Simulation summary

We ran r2SCAN+U+rVV10 on CaMn3Cl8 (R-3m) and found that its number of electrons in occupied 3d states per Mn atom is 5.2, its occupied Mn 3d band centre relative to the VBM is -2.75 eV, its number of electrons in occupied 3p states per Cl atom is 5.7 and its occupied Cl 3p band centre relative to the VBM is -2.36 eV.

We ran HSE06 on rhombohedral TlAcBi<sub>2</sub>O<sub>6</sub> (R3) and found that its calculated energy gap is 3.27 eV.

When B2 ScRu (Pm-3m) is calculated with r2SCAN, the DOS at E<sub>F</sub> is 0.76 per eV per atom.

When hexagonal Hf<sub>3</sub>CoPd<sub>2</sub>Al<sub>3</sub> (P-62m) is calculated with r2SCAN, the Drude plasma frequency is 2.96 eV, the RMS Fermi velocity is 2.78 ×10⁵ m/s, the ρ<sub>0λ</sub> product is 19.3 ×10⁻¹⁶ Ω m², the minimum plasma frequency is 1.47 eV, the largest principal value of ω<sub>p</sub> is 4.69 eV and the ρλ product along the best axis is 9.18 ×10⁻¹⁶ Ω m².

When monoclinic Fr<sub>3</sub>PuF<sub>7</sub> (Cm) is calculated with r2SCAN shifted to the HSE06 gap, the n(589 nm) at 11° from the a axis is 1.52, the refractive index n for 589 nm light polarised at 53° to the c axis is 1.53 and the n<sub>b</sub>(589 nm) is 1.54.

When rubidium lithium indium chloride (RbLi2InCl6) (R-3, No. 148) is calculated with r2SCAN+rVV10, the first-neighbor distance r(Li–Cl) is 2.51 Å, the first-neighbor distance r(In–Cl) is 2.52 Å and the first-neighbor distance r(Rb–Cl) is 3.26 Å.

We ran r2SCAN on Zr3NiAs2 (Pnma) and found that its Fermi-level DOS projected onto Zr 4d orbitals (per eV per Zr atom) is 0.76, its Fermi-level DOS projected onto Ni 3d orbitals (per eV per Ni atom) is 0.52, its Fermi-level DOS projected onto As 4s orbitals (per eV per As atom) is 0.009 and its Fermi-level DOS projected onto As 4p orbitals (per eV per As atom) is 0.078.

When monoclinic GaV<sub>2</sub>O<sub>5</sub> (C2/c) is calculated with r2SCAN+U, the separation of the two highest valence bands in the VBM spin channel is 0.29 eV.

When monoclinic Np(SO<sub>4</sub>)<sub>2</sub> (C2/m) is calculated with r2SCAN+U, the energy above the convex hull is 0.0 meV per atom and the crystal density is 5.49 g/cm³.

We ran r2SCAN on Na3Ir2O6 (R-3) and found that its CBM effective mass is 4.00 m0.

When InTaSe2 (P-6m2) is calculated with r2SCAN, the ρ × λ (worst axis) is 34.4 ×10⁻¹⁶ Ω m².

When tetragonal CaNi<sub>2</sub>Zn<sub>2</sub> (I4/mmm) is calculated with r2SCAN, the R(450 nm) is 53 %, the R(550 nm) is 60 %, the R(633 nm) is 64 % and the R(650 nm) is 65 %.

When tetragonal SrMg<sub>2</sub>PtAu (I4mm) is calculated with r2SCAN, the energy width ΔE of the hyperbolic window is 0.00 eV and the interband ε<sub>2</sub> averaged over 800–2500 nm is 30.

We ran r2SCAN on orthorhombic La<sub>2</sub>NCl<sub>2</sub>F (Ibam) and found that its N quadrupolar coupling constant C<sub>Q</sub> (absolute value) is 0.326 MHz, its highest nuclear quadrupole resonance frequency of nitrogen is 0.322 MHz, its main component V<sub>zz</sub> of the EFG tensor at Cl is 0.85 ×10²¹ V/m², its EFG asymmetry (Cl) is 0.94, its Cl quadrupolar coupling constant C<sub>Q</sub> (absolute value) is 1.68 MHz and its highest nuclear quadrupole resonance frequency of chlorine is 0.957 MHz.

We ran r2SCAN on Hf8Fe2Pt (C2/m) and found that its formation energy is -0.16 eV/atom.

When tetragonal Mg<sub>4</sub>SnSb (P4/mmm) is calculated with r2SCAN, the optical dielectric constant (real part, 633 nm) is 11 and the imaginary dielectric function ε<sub>2</sub>(633 nm) is 2.8.

We ran r2SCAN on orthorhombic Mn<sub>3</sub>Rh<sub>4</sub>Al (Pmmm) and found that its elastic shear modulus is 97.5 GPa, its Young's modulus is 249 GPa, its Poisson's ratio ν is 0.28, its crystal density is 9.09 g/cm³, its K is 185 GPa and its Ranganathan–Ostoja-Starzewski anisotropy index is 0.19.

We ran r2SCAN on hexagonal Sc<sub>3</sub>Cu<sub>4</sub>Ge<sub>2</sub> (P-62m) and found that its R(450 nm) is 51 %, its R(550 nm) is 50 %, its R(633 nm) is 50 % and its R(650 nm) is 50 %.

When tetragonal Eu<sub>5</sub>Sn<sub>3</sub>H (I4/mcm) is calculated with r2SCAN, the cell volume per atom is 29.9 A^3/atom.

When eitelite Na<sub>2</sub>Mg(CO<sub>3</sub>)<sub>2</sub> is calculated with r2SCAN shifted to the HSE06 gap, the static refractive index n(0) is 1.56, the high-frequency relative permittivity is 2.45, the real refractive index (589 nm) is 1.58, the birefringence in the long-wavelength limit is 0.161, the Δn(589 nm) is 0.168 and the Abbe number V<sub>d</sub> is 70. In experiments on it, the refractive index is 1.45 (at 589 nm, along c).

We ran r2SCAN+rVV10 shifted to the HSE06 gap on scandium aluminum selenide (ScAlSe3) (Ama2, No. 40) and found that its calculated energy difference ΔE (absorption onset minus band gap) is 0.13 eV, its direct absorption onset at α = 10 μm⁻¹ is 3.02 eV, its direct-transition absorption coefficient α(589 nm) is 0.00 per μm and its ideal PCE at 0.5 μm absorber thickness (direct transitions only) is 11.2 %.

When BaBiTe2F (P4/nmm) is calculated with r2SCAN+SOC, the VB spin splitting is 0.00 meV, the spin-splitting parameter α of the valence band is 0.00 eV Å, the energy separation of the spin-split conduction bands is 0.00 meV and the conduction-band spin-splitting coefficient α is 0.00 eV Å.

We ran r2SCAN on Li2CaCeF8 (I-4) and found that its first-neighbor distance r(Li–F) is 1.89 Å, its first-neighbor distance r(Ce–F) is 2.25 Å and its first-neighbor distance r(Ca–F) is 2.32 Å.

When Mg3Pd (Pmmn) is calculated with r2SCAN, the unscreened Drude ħω_p is 6.45 eV, the unscreened plasma energy (minimum over polarisation directions) is 5.74 eV, the lowest volume plasmon energy E<sub>p</sub> is 11.22 eV, the plasmonic figure of merit −ε′/ε″ at 633 nm is 0.81, the solar absorptivity of the opaque material is 24 % and the visible transmittance T<sub>vis</sub> at a film thickness of 10 nm is 30 %.